compound, symmetry, case, method, remark, calculated widest gap in the density of states around E_F [eV], calculated highest occupied to lowest unoccupied eigenvalue gap [eV], experiment
Cd5S3Se2, "R3m, rhombohedral", "Cl atom occupying a S lattice site (ClS) (site 1 of 3), doped with 11.1% chlorine", DFT (PBEsol), -, 0.393, 0.000, -
rock-salt barium monoxide, -, "neutral Ba vacancy (VBa), supercell of 32 atoms", PBE+D3(BJ), -, 2.421, 0.000, "undoped BaO (rocksalt, Fm-3m): band gap = 4.0 eV"
rutile nickel(II) fluoride, -, "Cr atom occupying a Ni lattice site (CrNi), 1-in-8 replacement", DFT (PBEsol), not the ground state; doubtful, 0.520, 0.000, undoped NiF2 (P42/mnm): band gap = 9.0 eV
CdZnSSe, "P3m1, trigonal", "In atom occupying a Cd lattice site (InCd) (next to 1 S and 3 Se), 1-in-8 replacement", DFT (PBE), -, 0.741, 0.000, "Cd0.5Zn0.5S0.5Se0.5 (wurtzite, P63mc): band gap = 2.43 eV (film, 300 K, optical transmission)"
Ba3ZrSn2O9, "P-3m1, trigonal", -, PBEsol0, -, 5.225, 5.225, -
In2Ga2S2TeSe, P31m, -, PBE0, -, 1.431, 1.431, -
MgCdIn4O8, F-43m, -, HSE03, -, 2.742, 2.742, -
Rb4STe, "R-3m, rhombohedral", "neutral S vacancy (VS), supercell of 24 atoms", SCAN, -, 1.452, 0.632, -
BiInO3 (bismuth indate), "R32, rhombohedral", "neutral In antisite on the Bi site (InBi), supercell of 30 atoms", HSE03, -, 2.415, 2.415, -
GaAlN2, "P3m1, trigonal", "neutral Al vacancy (VAl), supercell of 36 atoms", DFT (PBEsol), -, 2.174, 0.210, -
MgZn2S3, "P3m1, trigonal", "+1% biaxial epitaxial strain on (0001), i.e. {111} referred to the cubic parent cell", HSEsol, -, 3.571, 3.571, -
W2MoS5Se, -, free-standing 2D crystal, HSE06@PBE, -, 2.216, 2.216, -
CuGaSSe, "Cc, monoclinic", "neutral Se vacancy (VSe), +0.75% biaxial strain in the (001) plane ({001} in the parent tetragonal cell), 32-atom supercell", HSE03, -, 1.356, 1.356, undoped CuGaSSe (I-42d): band gap = 2.08 eV (experimental value quoted from Samanta)
Mg2CdZnO4, "R3m, rhombohedral", -, DFT (PBE), -, 1.355, 1.355, -
β-Ge3N4, P63/m, "neutral N vacancy (site 1 of 2), 28-atom cell", PBE0, -, 1.083, 0.000, -
InGa2P2As, "Imm2, orthorhombic", -, DFT (PBEsol), -, 0.672, 0.672, -